Pb3Mg2S3Se2 (C2/m), bromine substituting for sulfur (Br_S) (next to 3 Mg and 3 Pb), site fraction 1/9; PBEsol; substitution energy 0.53 eV
Ti-V compound Ti4V9 (R-3m), neutral missing titanium atom (Va_Ti) (16-fold site), Ti-rich limit, 52-atom supercell; PBEsol; E_f 4.32 eV
V-Fe-Ni compound VFe2Ni (P4/mmm), neutral hydrogen interstitial (H_i), supercell of 32 atoms; r²SCAN+rVV10 (remark: doubtful); electronic DOS in a window of about ±0.4 eV centered on the Fermi energy 0.539 states/eV per atom; spin polarisation of the electronic states near the Fermi level -83.65 %; net μ_spin per cell 21.57 μ_B; largest local spin magnetic moment μ_spin 2.425 μ_B
Hg3MgSe2Te2 (Cmm2), arsenic substituting for selenium (As_Se), site fraction 1/8; LDA (remark: doubtful: it includes the strain energy of another functional's geometry); substitution energy 1.32 eV
LiMnAs (lithium manganese arsenide) (P4/nmm), neutral arsenic antisite on the manganese site (As_Mn), relative to the pure elements, supercell of 24 atoms; SevenNet-l3i5 (machine-learned potential); E_f 1.18 eV
inverse Heusler CoFe2Ge, silicon substituting for germanium (Si_Ge), site fraction 1/8; r²SCAN; electronic DOS in a window of about ±0.4 eV centered on the Fermi energy 0.608 states/eV per atom; spin polarisation of the electronic states near the Fermi level -30.89 %; net μ_spin per cell 46.12 μ_B; largest local spin magnetic moment μ_spin 2.889 μ_B
germanium dioxide (GeO2) (Pna21); WC (remark: doubtful: it includes the strain energy of another functional's geometry); ΔEf -1.59 eV/atom [measured: GeO2 (P3121): formation enthalpy = -1.9 eV/atom (298 K, thermochemical tables)]
Ba2Mg3Si4 (barium magnesium silicide) (C2/m); MS0; electronic DOS in a window of about ±0.4 eV centered on the Fermi energy 0.216 states/eV per atom
Pt3Ag2 (P1), Mg substituting for Ag (site 3 of 4), 1 in 12; HSE06; electronic DOS in a window of about ±0.4 eV centered on the Fermi energy 0.523 states/eV per atom
potassium difluoroiodate (KIO2F2) (Pca21); vdW-DF; calculated energy band gap 4.38 eV
Ni-Mn-Fe compound Ni4MnFe3 (I4/mmm); HSE06; electronic DOS in a window of about ±0.4 eV centered on the Fermi energy 0.395 states/eV per atom; spin polarisation of the electronic states near the Fermi level -49.66 %; largest local spin magnetic moment μ_spin 3.749 μ_B
CaYS2 (calcium yttrium sulfide) (R-3m), magnesium substituting for calcium (Mg_Ca), site fraction 1/7; HSE06; substitution energy 1.97 eV